Simulation summary

Q: What does DFT-PBEsol give for ferroelectric lithium metaniobate (space group #161) (external pressure of 1.5 GPa)?
A: The average volume per atom is 10.4 Å³/atom.
When LiNbO3 (R3c) at ambient pressure is measured, the volume is 10.62 Å³/atom (293 K, diffraction).

Q: What does PBE+D3(BJ) give for S₂Se₆TaW₃ (space group #6)?
A: The average volume per atom is 19.6 Å³/atom.

Task: estimate the DFT-PBE result for Ag₂Se₄SiZn (space group #5) (ordered, space group I4̄).
Answer: average volume per atom 24.9 Å³/atom

Q: What does DFT-PBE give for As₄FeMn₅ (space group #36)?
A: The average volume per atom is 14.4 Å³/atom.